{"compound": "cubic IrCo7", "space_group": "Fm-3m, no. 225", "method": "GGA-PBEsol", "remark": "without LO-TO splitting", "ω_max(Γ) [cm^-1]": 265}
{"compound": "orthorhombic CdHgSTe", "space_group": "Pmm2, no. 25", "system": "-0.8% (001) biaxial strain", "method": "Stillinger-Weber (force field)", "remark": "without LO-TO splitting", "ω_max(Γ) [cm^-1]": 368}
{"compound": "gamma-GaSe", "space_group": "R3m, no. 160", "method": "LDA", "remark": "without LO-TO splitting", "ω_max(Γ) [cm^-1]": 312, "expt.": "highest zone-centre phonon = 307.4 cm⁻¹ (γ, single crystal, 298 K, A1 mode, Raman scattering)"}
{"compound": "NaAg3ZrSe4", "space_group": "P-43m", "method": "r²SCAN", "remark": "without LO-TO splitting", "ω_max(Γ) [cm^-1]": 269}
{"compound": "tetragonal CuMnAs", "space_group": "P4/nmm, no. 129", "system": "-3% biaxial strain parallel to (001), zero out-of-plane strain", "method": "r²SCAN", "remark": "not the ground state; doubtful: it relaxed to a cell whose proportions differ from the given one's by over 8%; without LO-TO splitting", "ω_max(Γ) [cm^-1]": 233}
{"compound": "chalcopyrite CdSnAs2", "system": "[110] axis strained uniaxially by +2%", "method": "PET-OMAD-S+D3(BJ) (machine-learned potential)", "remark": "without LO-TO splitting", "ω_max(Γ) [cm^-1]": 231}
{"compound": "tetragonal YInV2O8", "space_group": "I-4, no. 82", "method": "SevenNet-0 (machine-learned potential)", "remark": "without LO-TO splitting", "ω_max(Γ) [cm^-1]": 774}
{"compound": "Heusler Co2MnGa", "method": "r²SCAN", "remark": "without LO-TO splitting", "ω_max(Γ) [cm^-1]": 276, "expt.": "Co2MnGa (Fm-3m): highest zone-centre phonon = 260 cm⁻¹ (film, room-temperature infrared reflectance and transmittance)"}
{"compound": "orthorhombic Sr2CuO3", "space_group": "Immm, no. 71", "system": "[001] axis strained uniaxially by +1%", "method": "PET-MAD-S 1.6 (machine-learned potential)", "remark": "without LO-TO splitting", "ω_max(Γ) [cm^-1]": 530}
{"compound": "monoclinic Bi4SSe5", "space_group": "C2/m, no. 12", "method": "PET-MAD-S 1.6 (machine-learned potential)", "remark": "without LO-TO splitting", "ω_max(Γ) [cm^-1]": 198}
{"compound": "trigonal Al4N2PAs", "space_group": "P3m1, no. 156", "system": "at the lattice parameters of Ga4N2PAs", "method": "GGA-PBEsol", "remark": "without LO-TO splitting", "ω_max(Γ) [cm^-1]": 678}
{"compound": "tetragonal Zr4RhIn", "space_group": "P4/mmm, no. 123", "method": "r²SCAN", "remark": "without LO-TO splitting", "ω_max(Γ) [cm^-1]": 221}
{"compound": "tetragonal OsGaIn", "space_group": "I4mm, no. 107", "method": "GGA-PBEsol", "remark": "without LO-TO splitting", "ω_max(Γ) [cm^-1]": 229}
{"compound": "high-pressure clinoenstatite (MgSiO3)", "method": "HSE06", "remark": "without LO-TO splitting", "ω_max(Γ) [cm^-1]": 1075, "expt.": "MgSiO3 (R-3): highest zone-centre phonon = 802 cm⁻¹ (powder, 293 K, Raman spectroscopy)"}
{"compound": "TiTaNbAl", "space_group": "F-43m", "system": "on the lattice of TiTaMoAl", "method": "r²SCAN", "remark": "without LO-TO splitting", "ω_max(Γ) [cm^-1]": 333}
{"compound": "monoclinic BiTaO4", "space_group": "Cm, no. 8", "method": "r²SCAN", "remark": "without LO-TO splitting", "ω_max(Γ) [cm^-1]": 756}
{"compound": "monoclinic RbNaMgO2", "space_group": "C2/c, no. 15", "system": "-1.5% (001) biaxial strain", "method": "GGA-PBEsol", "remark": "without LO-TO splitting", "ω_max(Γ) [cm^-1]": 573}
{"compound": "rhombohedral Ta3Nb2", "space_group": "R-3m, no. 166", "system": "at the lattice parameters of Ta3Mo2", "method": "GGA-PBEsol", "remark": "without LO-TO splitting", "ω_max(Γ) [cm^-1]": 208}
{"compound": "BaClBr", "space_group": "R-3m", "method": "GGA-PBEsol", "remark": "without LO-TO splitting", "ω_max(Γ) [cm^-1]": 157}
{"compound": "tetragonal YScIn2N4", "space_group": "P4/mmm, no. 123", "method": "GGA-PBEsol", "remark": "without LO-TO splitting", "ω_max(Γ) [cm^-1]": 496}
{"compound": "trigonal Ti2S2SeTe", "space_group": "P3m1, no. 156", "method": "rVV10", "remark": "without LO-TO splitting", "ω_max(Γ) [cm^-1]": 347}
{"compound": "trigonal Al6PSb5", "space_group": "P3m1, no. 156", "method": "r²SCAN", "remark": "without LO-TO splitting", "ω_max(Γ) [cm^-1]": 421}
{"compound": "trigonal Sn4Zn2S3Se3", "space_group": "P3m1, no. 156", "method": "PET-OMAD-S (machine-learned potential)", "remark": "without LO-TO splitting", "ω_max(Γ) [cm^-1]": 316}
{"compound": "triclinic Cu4Sn2Se3STe2", "space_group": "P1, no. 1", "method": "GGA-PBEsol", "remark": "without LO-TO splitting", "ω_max(Γ) [cm^-1]": 301}
{"compound": "LaAl2Sb", "space_group": "P4/mmm", "method": "GGA-PBEsol", "remark": "without LO-TO splitting", "ω_max(Γ) [cm^-1]": 234}
{"compound": "rhombohedral YOH", "space_group": "R-3m, no. 166", "method": "GGA-PBEsol", "remark": "without LO-TO splitting", "ω_max(Γ) [cm^-1]": 1106}
{"compound": "In7P4As3", "space_group": "R3m", "method": "PET-OMAD-S (machine-learned potential)", "remark": "without LO-TO splitting", "ω_max(Γ) [cm^-1]": 320}
{"compound": "rhombohedral Sb2Te3", "space_group": "R-3m, no. 166", "system": "+3.6% shear, axes [11-20] and [0001]", "method": "r2SCAN+D3(BJ)", "remark": "without LO-TO splitting", "ω_max(Γ) [cm^-1]": 174, "expt.": "unstrained Sb2Te3 (rhombohedral, R-3m): highest zone-centre phonon = 165 cm⁻¹ (Raman spectroscopy)"}
{"compound": "hexagonal NbSe", "space_group": "P-6m2, no. 187", "method": "GGA-PBEsol", "remark": "without LO-TO splitting", "ω_max(Γ) [cm^-1]": 273}
{"compound": "tetragonal HfZrV2Si2", "space_group": "I4mm, no. 107", "method": "r²SCAN", "remark": "without LO-TO splitting", "ω_max(Γ) [cm^-1]": 381}
{"compound": "orthorhombic Ca2CoO3", "space_group": "Immm, no. 71", "method": "HSE06", "remark": "without LO-TO splitting", "ω_max(Γ) [cm^-1]": 734}
{"compound": "NaLiHg2I6", "space_group": "Cm", "method": "r²SCAN", "remark": "without LO-TO splitting", "ω_max(Γ) [cm^-1]": 195}